First-principles data

fcc Sb (space group Fm-3m); CHGNet 0.3.0 (machine-learned potential); V/N: 27.5 Å^3/atom; vs measured: volume 24.49 Å³/atom (diffraction)
Hg6TeS5 (space group P31m, no. 157); DFT-LDA; V/N: 26.2 Å^3/atom
TaHf2VSi4 (space group Pmmm, no. 47); GGA-PBEsol; V/N: 15.5 Å^3/atom
AlGaIn2P4 (space group R3m, no. 160); PET-OMAD-S (machine-learned potential); V/N: 22.8 Å^3/atom
Ni3Co3W2 (space group R32, no. 155), under biaxial strain of +0.75% in the (0001) plane; EAM (force field); V/N: 12.7 Å^3/atom
Fe3Ge (space group Pm-3m, no. 221), under biaxial strain of +2% in the (001) plane; TM; V/N: 11.8 Å^3/atom; vs measured: unstrained Fe3Ge (P63/mmc): volume 12.21 Å³/atom (diffraction)
RhVTi (space group P2/c, no. 13); HSE06 hybrid DFT; V/N: 14.3 Å^3/atom
C52H62Si2 (space group P-1, no. 2), at a pressure of 3 GPa; rVV10 (remark: doubtful: the cell isn't fully relaxed); V/N: 7.9 Å^3/atom; vs measured: C52H62Si2 (P-1) at ambient pressure: volume 9.34 Å³/atom (123 K, diffraction)
Y4InTe2S (space group I4/mmm); GGA-PBEsol; V/N: 26.4 Å^3/atom
WAs2 (space group C2/m, no. 12); GGA-PBEsol; V/N: 16.7 Å^3/atom
AgRhP2O8 (space group C2/m, no. 12), under biaxial strain of +3% in the (001) plane; r2SCAN meta-GGA; V/N: 12.4 Å^3/atom
AlZnSr6 (space group Cmmm, no. 65); GGA-PBEsol; V/N: 40.0 Å^3/atom
Rh3FeCa2 (space group R-3m, no. 166); GGA-PBEsol (remark: not the ground state); V/N: 17.0 Å^3/atom
IrZrSi (space group Pnma, no. 62); GGA-PBEsol; V/N: 15.8 Å^3/atom
D022 Pd3Nb (space group I4/mmm, no. 139), under biaxial strain of -2.4% in the (001) plane; PET-MAD-S 1.6 (machine-learned potential); V/N: 14.9 Å^3/atom; vs measured: unstrained Pd3Nb (I4/mmm): volume 15.01 Å³/atom (diffraction)
BiIn (space group P2/m, no. 10), P2/m ordering, 50% unlike pairs; GGA-PBEsol; V/N: 29.1 Å^3/atom; vs measured: BiIn (P4/nmm): volume 29.88 Å³/atom (diffraction)
Sn3Ni4CoY2 (space group P-4m2, no. 115); r2SCAN meta-GGA; V/N: 18.1 Å^3/atom
S (space group R-3m, no. 166), at a pressure of 1.5 GPa; rev-vdW-DF2; V/N: 20.0 Å^3/atom; vs measured: S (Fddd) at ambient pressure: volume 25.76 Å³/atom (298 K, diffraction)
MgPb5Se3Te3 (space group P3m1, no. 156), under biaxial strain of -3% in the (11-20) plane; r2SCAN meta-GGA; V/N: 29.6 Å^3/atom
Pt2CoSc3 (space group P4/mmm, no. 123), at a pressure of 8 GPa; GGA-PBEsol; V/N: 15.7 Å^3/atom
AgPt4Ba (space group F-43m, no. 216); r2SCAN meta-GGA; V/N: 19.4 Å^3/atom
TiY3O6 (space group R3, no. 146); CHGNet 0.3.0 (machine-learned potential); V/N: 13.7 Å^3/atom
PtPd2C2 (space group C2, no. 5), under biaxial strain of -3% in the (010) plane; HSE06 hybrid DFT; V/N: 12.1 Å^3/atom
In2ZnN (space group Cmcm), -1.5% uniaxial strain along [100]; MACE-MPA-0 (machine-learned potential); V/N: 17.5 Å^3/atom
Mg6La2SiGe (space group Amm2, no. 38); r2SCAN meta-GGA; V/N: 24.4 Å^3/atom
Y2ScNi9 (space group R-3m), at 6 GPa; MACE-MPA-0 (machine-learned potential); V/N: 13.6 Å^3/atom
Be3Pb3S2Se4 (space group Cm, no. 8); GGA-PBEsol; V/N: 24.3 Å^3/atom
Pd2EuSi2 (space group P4/nmm, no. 129); MACE-MPA-0 (machine-learned potential); V/N: 18.3 Å^3/atom
Sn4Ge5Si5 (space group R3m, no. 160), under biaxial strain of -1% in the (0001) plane; GGA-PBEsol; V/N: 24.6 Å^3/atom
SrB2S4 (space group R-3, no. 148), under biaxial strain of +2% in the (0001) plane; GGA-PBEsol; V/N: 22.2 Å^3/atom; vs measured: unstrained SrB2S4 (R-3): volume 21.93 Å³/atom (diffraction)
AlScGa4Y2N8 (space group Amm2, no. 38), -3% strain applied along the [001] axis; HSE06 hybrid DFT; V/N: 13.0 Å^3/atom
Al4IrRh3 (space group P4/mmm, no. 123); GGA-PBEsol; V/N: 13.2 Å^3/atom